Simulation summary

formula; symmetry; method; bulk modulus K [GPa]; lab value
TaNb3Co12; Pmm2; SevenNet-0 (machine-learned potential); 200; -
InGaAlP3; Imm2; PET-OMAD-S (machine-learned potential); 75; -
Lu4Se3S; Pm-3m; PBE; 88; -
Co; Fm-3m; MEAM (force field); 195; bulk modulus 182 GPa (300 K)
Hf2TiMoSi4; Pm; SevenNet-l3i5 (machine-learned potential); 176; -
W2Ta2Ge3Si5; Pm; SevenNet-0 (machine-learned potential); 169; -
half-Heusler MgCuSb; F-43m; PBE; 67; -
bcc Mo; -; optB88-vdW; 263; bulk modulus 260 GPa (bcc, 293 K, adiabatic)